Compound  Symmetry  Method  Result  lab value
La3Al  #221  phonons alone in PBEsol, at 300 K  mean free path of electrons at 300 K 1.5 nm  -
SnB2O3F2  P31m  r2SCAN  electronic permittivity by r2SCAN 3.32  -
potassium disulfide (K2S2)  #71  r2SCAN+rVV10  volume 32 Å³ per atom  -
Ag3O  R-3  r2SCAN  volume 15 Å³ per atom  Ag3O (P-31m): volume = 15.16 Å³/atom (diffraction)
LiZn12  #139  a learned potential, quasi-harmonic to first order, on a structure that the potential relaxed and DFT didn't  mean linear thermal expansion at 300 K by a learned potential 27.3 10⁻⁶/K; mean Grüneisen parameter at 300 K by a learned potential 2.13; thermal pressure coefficient at 300 K by a learned potential 5.49 MPa/K; thermal expansion along a at 300 K by a learned potential 29.9 10⁻⁶/K; thermal expansion along b at 300 K by a learned potential 29.9 10⁻⁶/K; thermal expansion along c at 300 K by a learned potential 22.1 10⁻⁶/K  -
ZrAgSn  #186  r2SCAN  volume 21 Å³ per atom  -
indium monoxide (InO)  #139  HSE06  volume 18 Å³ per atom  -
Nb2BN  #63  PBEsol, quasi-harmonic to first order  mean linear thermal expansion at 300 K by PBEsol 5.8 10⁻⁶/K; mean linear thermal expansion from 300 to 1000 K by PBEsol 7.0 10⁻⁶/K; mean Grüneisen parameter at 300 K by PBEsol 1.80  -